HSE06 predicts that LuTaN2O (P21/c) (on the lattice of LaTaN2O) has a theoretical bandgap of 2.71 eV.
LDA predicts that LuRu (Pm-3m) has a volume of 17.2 Å³ per atom. Experimentally, it has a volume of 18.45 Å³/atom (diffraction).
PET-MAD-S 1.6 (machine-learned potential) gives Pd<sub>8</sub>Ge (I4/mmm) a volume of 14.8 Å³ per atom.
LDA gives C<sub>10</sub>H<sub>8</sub>BrNO<sub>2</sub>S (P-1) a theoretical bandgap of 3.55 eV.
HSE06 predicts that chalcopyrite cadmium silicon arsenide (under uniaxial strain of +1% in the [001] direction) has an electron band mass of 0.08 m_0.
PBEsol gives Nb2Ni3Si4 (P-3m1) an electronic DOS in a window of about ±0.2 eV centered on the Fermi energy of 0.383 states/eV per atom.
r2SCAN gives Y<sub>3</sub>AlTe<sub>6</sub> (R-3) a volume of 32.8 Å³ per atom.
PBEsol predicts that NaInAs (C2/m) (+1% (001) biaxial strain) has an electronic DOS in a window of about ±0.2 eV centered on the Fermi energy of 0.108 states/eV per atom, a strain-induced change in total energy of 0.694 meV per atom and a direction-averaged in-plane stress σ<sub>ip</sub> (positive for tension) of 0.491 GPa.
BEEF-vdW gives trigonal HfSnTe₄ (No. 164) a theoretical bandgap of 0.00 eV.
vdW-DF gives Ta<sub>3</sub>SiC (Cmcm) an electronic DOS in a window of about ±0.2 eV centered on the Fermi energy of 0.434 states/eV per atom.
LDA gives Cu<sub>4</sub>FeAl<sub>5</sub> (P4/mmm) an optical reflectance for 589 nm light of 69.43 %, a refractive index at 589 nm of 2.897, an imaginary part of the refractive index at 589 nm of 4.766, a refractive index at 193 nm of 1.187 and an imaginary part of the refractive index at 193 nm of 2.189.
PET-MAD-S 1.6 (machine-learned potential) predicts that TaNbAs<sub>2</sub> (P3m1) has a volume of 18.8 Å³ per atom.
r2SCAN+rVV10 gives AgZn<sub>5</sub> (Cmmm) (under uniaxial strain of -2.25% in the [010] direction) a volume of 14.3 Å³ per atom.
AM05 predicts that Zr<sub>3</sub>W<sub>3</sub>Ir<sub>2</sub> (Pmm2) (remark: doubtful: it includes the strain energy of another functional's geometry) has an E<sub>f</sub> of -0.21 eV atom⁻¹.
MACE-MPA-0 (machine-learned potential) predicts that GdInS<sub>2</sub> (R-3m) has a volume of 26.9 Å³ per atom.
PBEsol gives CaCuFeGe<sub>2</sub> (I-4m2) (+2.4% (001) biaxial strain) (remark: not the ground state) a volume of 17.3 Å³ per atom.